Formula; Symmetry; System; Method; Average volume per atom [Å³ per atom]; observed
AgCdGaTe3; Cm; -; r2SCAN; 32; -
MgZrN2; I41/amd; -; r²SCAN+rVV10; 11; -
CaZn2; Imma; -; revTPSS; 20; -
HfTiSi4; Amm2; -; r2SCAN; 15; -
Sc2TaC2; P3m1; -; r2SCAN; 15; -
MgGeO3 ilmenite; -; -; HSE06+D3; 9; volume 9.67 Å³/atom (diffraction)
TiRhAs; Pnma; -; r2SCAN; 15; volume 14.88 Å³/atom (diffraction)
orthorhombic LaTaO4; -; -; r2SCAN; 14; volume 13.61 Å³/atom (diffraction)
Pt5Sn; C2/m; no spin; r2SCAN; 16; -
BaPd2SnAs; I4/mmm; -; r2SCAN; 23; -
La2Pt3Ge; R-3m; -; r2SCAN; 20; -
Ba3Te2O9; P6_3/mmc; -; r2SCAN; 15; volume 15.19 Å³/atom (diffraction)
Ag8Sn3; C2/m; -; r2SCAN; 19; -
BaSc2(SeO3)4; P-1; -; r²SCANh; 16; -
BaCaTi2O6; Amm2; -; HSE06; 13; -
LiIr3; Imm2; -; r2SCAN; 14; volume 13.57 Å³/atom (diffraction)